First-principles data

In6PAs4Sb (No. 156)
functional: DFT-r2SCAN
volume: 29 Å^3/atom

magnetite (ferroferric oxide) (No. 227), +1.5% [001] uniaxial strain
functional: DFT-PBEsol
remark: doubtful
volume: 9 Å^3/atom
lab value: unstrained Fe3O4 (Fd-3m): volume = 10.57 Å³/atom (diffraction)

AlBN2 (P-4m2)
functional: PET-OMat-S (machine-learned potential)
volume: 8 Å^3/atom

ordered WSi0.5Ge1.5 (No. 5)
functional: DFT-PBEsol
volume: 15 Å^3/atom

AgHgPTe4 (No. 7)
functional: DFT-r2SCAN
volume: 31 Å^3/atom

W4Pt (No. 166)
functional: DFT-PBEsol
volume: 16 Å^3/atom

Zn4VPN6 (No. 8)
functional: DFT-HSE06
volume: 11 Å^3/atom

Zn3Ru (No. 194)
functional: DFT (LDA)
volume: 13 Å^3/atom
lab value: Zn3Ru (I4/mmm): volume = 13.80 Å³/atom (293 K, diffraction)

WRuIrRh (No. 47)
functional: DFT (LDA)
volume: 14 Å^3/atom

HgZn2S3 (No. 44)
functional: DFT (LDA)
volume: 20 Å^3/atom

HfZr2S3Se3 (No. 156)
functional: vdW-DF3-opt2
volume: 24 Å^3/atom

NaAg3ZrTe4 (No. 215)
functional: r2SCAN+rVV10
volume: 32 Å^3/atom

Ga4As3Bi (No. 215)
functional: MACE-MPA-0 (machine-learned potential)
volume: 26 Å^3/atom

TiTaCu (P4/nmm)
functional: DFT-PBEsol
volume: 15 Å^3/atom

ordered AlP0.8Sb0.2 (No. 160)
functional: DFT-PBEsol
volume: 22 Å^3/atom

γ-magnesium orthogermanate
functional: MACE-MPA-0+D3(BJ) (machine-learned potential)
volume: 10 Å^3/atom
lab value: volume = 10.01 Å³/atom (diffraction)